Simulation summary

Formula	Space group	Case	expt.	Functional	Result
CdAlSiN3	P21	+1.5% biaxial strain in the (100) plane	-	HSE06	lowest optical phonon frequency at Γ (imaginary shown as negative) 112.7 cm-1
Rb2ZnO2	Ibam	-	Rb2ZnO2 (P21/c): volume 21.15 Å³/atom (diffraction)	LDA	average volume per atom 17.8 A^3/atom
Ge3Si2C	P3m1	+1.6% biaxial strain in the (11-20) plane	-	r2SCAN	out-of-plane strain normal to (11-20) -0.826 %
BiSbS3	Pmn21	-	-	r²SCAN+rVV10	E_form -0.45 eV/atom